{"compound": "AgPd2V", "space_group": "P4/mmm", "method": "HISS", "volume [Å³ per atom]": 15.0}
{"compound": "ordered Cd0.25Zn0.75Te", "space_group": "R3m", "system": "+4.5% uniaxial strain along [11-20]", "method": "PBEsol", "remark": "without LO-TO splitting", "top optical phonon [cm⁻¹]": 191}
{"compound": "CaBaPBr", "space_group": "R-3m", "method": "PET-OMat-S (machine-learned potential)", "remark": "doubtful: it relaxed to a cell whose proportions differ from the given one's by over 8%", "shear modulus (Hill average) [GPa]": 6.90, "Young's modulus (Hill average) [GPa]": 17.45, "elastic constant C11 [GPa]": 39.12, "elastic constant C12 [GPa]": 17.51, "elastic constant C13 [GPa]": 4.19, "elastic constant C33 [GPa]": 10.26}
{"compound": "MgNi2FeN", "space_group": "P4/mmm", "method": "SevenNet-l3i5 (machine-learned potential)", "elastic constant C44 [GPa]": 37.30, "Poisson's ratio (Hill average)": 0.339, "longitudinal speed of sound in a polycrystal [km/s]": 5.843, "transverse speed of sound in a polycrystal [km/s]": 2.886, "elastic Debye temperature [K]": 431.5}
{"compound": "AlInPAs", "space_group": "R3m", "system": "+2% biaxial strain in the (0001) plane", "method": "PBEsol", "volume [Å³ per atom]": 24.8}
{"compound": "MnP-type NiSi", "space_group": "Pnma", "system": "+1% biaxial strain in the (100) plane", "method": "r2SCAN", "remark": "without LO-TO splitting", "top optical phonon [cm⁻¹]": 406, "experimental value": "NiSi (Pnma): highest zone-centre phonon = 398 cm⁻¹ (film, Raman scattering at room temperature)"}
{"compound": "AlNbMn", "space_group": "P6_3/mmc", "system": "on the lattice of TiNbAl", "method": "r2SCAN", "mean distance to the nearest neighbour [Å]": 2.682, "mean distance from the Mn site to its 11 nearest neighbours [Å]": 2.851}
{"compound": "ordered Ga0.5Al0.5N", "space_group": "R-3m", "system": "at 6 GPa", "method": "TPSSh", "theoretical band gap [eV]": 3.58}
{"compound": "YPSe4", "space_group": "P-1", "system": "at 0.5 GPa", "method": "HSE06+D3(BJ)", "theoretical band gap [eV]": 1.77}
{"compound": "BeLiP", "space_group": "F-43m", "method": "r2SCAN", "mean electron mass [electron masses]": 0.30}
{"compound": "Ge6SSeTe4", "space_group": "P3m1", "system": "-2% biaxial strain in the (0001) plane", "method": "LC-ωPBE", "theoretical smallest direct gap [eV]": 3.783}
{"compound": "CaYCuAg", "space_group": "F-43m", "method": "HSE06", "theoretical band gap [eV]": 0.00}
{"compound": "TeAsBr", "space_group": "P3m1", "method": "HSE06+D3(BJ)", "elastic constant C13 [GPa]": 18.01, "elastic constant C33 [GPa]": 45.12, "elastic constant C44 [GPa]": 19.50, "Poisson's ratio (Hill average)": 0.233}
{"compound": "InPd2F8", "space_group": "C2/m", "system": "-1% uniaxial strain along [010]", "method": "PBEsol", "density of states within about 0.4 eV of the Fermi level [states/eV per atom]": 0.251, "energy relative to the unstrained cell [meV/atom]": 0.713, "uniaxial stress, positive in tension [GPa]": -1.057}
{"compound": "HgNaCsF6", "space_group": "P312", "method": "r2SCAN", "energy of formation [eV per atom]": -1.89}
{"compound": "MnAu2Ga", "space_group": "Fm-3m", "system": "+2.4% uniaxial strain along [110]", "method": "BLYP", "density of states within about 0.2 eV of the Fermi level [states/eV per atom]": 0.421, "mean Fermi velocity [10⁵ m/s]": 7.536, "spin polarisation near the Fermi level [%]": -18.03, "largest spin moment on one atom [μB]": 3.974}